First-principles data

Fe2PtPd (No. 139) was studied in EAM (force field), where its K0 equals 195 GPa.
Ga2TeSe (R3m) was studied in rVV10, where its K0 equals 29 GPa.
Within PET-OMAD-S (machine-learned potential), In5P4As (No. 8) is found to have a K0 of 63 GPa.
Within MACE-MPA-0 (machine-learned potential), Fe3NiB4 (Imm2) is found to have a K0 of 241 GPa.
Within PET-MAD-S 1.6 (machine-learned potential), Zn5STe4 (R3m) is found to have a K0 of 51 GPa.
TaW3 (No. 40) was studied in EAM (force field), where its K0 equals 241 GPa.
GaAl2P3 (No. 44) (keeping the GaAl2As3 lattice) was studied in PBEsol, where its K0 equals 50 GPa.
rock-salt GeS (Fm-3m) was studied in PBE, where its K0 equals 64 GPa. Experimentally, GeS (alpha-SnS type, Pnma) has a bulk modulus of 40.7 GPa.
Within PET-OMAD-S+D3(BJ) (machine-learned potential), MoCrO3S3 (No. 6) is found to have a K0 of 12 GPa.
Within r2SCAN, bcc Mo is found to have a K0 of 272 GPa. In the lab, Mo (Im-3m) shows a bulk modulus of 273 GPa (bcc).
Within PET-OMat-S (machine-learned potential), Al3Sb2P (I-4m2) is found to have a K0 of 57 GPa.
Co (No. 225) was studied in PBE, where its K0 equals 210 GPa. In the lab, it shows a bulk modulus of 182 GPa (300 K).
ZrTiSi2 (No. 26) was studied in PET-OMat-S (machine-learned potential), where its K0 equals 140 GPa.
WCrO6 (P4/mmm) was studied in PBEsol, where its K0 equals 236 GPa.
Within PET-OMat-S (machine-learned potential), CuAu-I ordered InGaAs2 is found to have a K0 of 52 GPa.
In3AlSbAs3 (No. 156) was studied in PET-MAD-S 1.6 (machine-learned potential), where its K0 equals 55 GPa.
diamond (C) was studied in CHGNet 0.3.0 (machine-learned potential), where its K0 equals 318 GPa. In the lab, it shows a bulk modulus of 444.8 GPa (diamond, single crystal, 298 K, from measured c11 and c12, Brillouin scattering).
Within SevenNet-l3i5+D3(BJ) (machine-learned potential), CeCuGeH (P-3m1) (on the lattice of CeCuSnH) is found to have a K0 of 53 GPa.
Within PET-OMat-S (machine-learned potential), MnFe3Pd2Ni2 (No. 99) is found to have a K0 of 111 GPa.
CdMnSSe (No. 160) was studied in MACE-MPA-0 (machine-learned potential) (remark: not the ground state), where its K0 equals 66 GPa.
Within PBEsol, chalcopyrite MgSiAs2 is found to have a K0 of 62 GPa.
Zn2HgTe3 (No. 44) was studied in Stillinger-Weber (force field), where its K0 equals 48 GPa.
Within SevenNet-0 (machine-learned potential), Fe3Co3Pb2C2 (No. 47) is found to have a K0 of 141 GPa.
Within r2SCAN, AlN (No. 194) (initialized in the NiAs-type phase) is found to have a K0 of 262 GPa. As measured, AlN (hexagonal, P63mc) has a bulk modulus of 207.9 GPa.
BiRuV2O6 (No. 146) was studied in PET-OMat-S (machine-learned potential) (remark: not the ground state), where its K0 equals 156 GPa.
Within PBEsol, β-HgS (No. 216) is found to have a K0 of 60 GPa. As measured, HgS (phase not stated) has a bulk modulus of 68.6 GPa.
Within PET-MAD-S 1.6+D3(BJ) (machine-learned potential), Ge5SiN8 (No. 216) is found to have a K0 of 263 GPa.
BaB6 (Pm-3m) was studied in MACE-MPA-0 (machine-learned potential), where its K0 equals 167 GPa.
InS (No. 225) (keeping the InSe lattice) was studied in SevenNet-l3i5 (machine-learned potential), where its K0 equals 26 GPa.
Within PBEsol, PtCuAl2 (P4/mmm) is found to have a K0 of 167 GPa.
rock-salt KCl was studied in revPBE, where its K0 equals 13 GPa. As measured, it has a bulk modulus of 17 GPa (300 K, isothermal).
Hf4TaN5 (No. 139) was studied in PET-MAD-S 1.6 (machine-learned potential), where its K0 equals 239 GPa.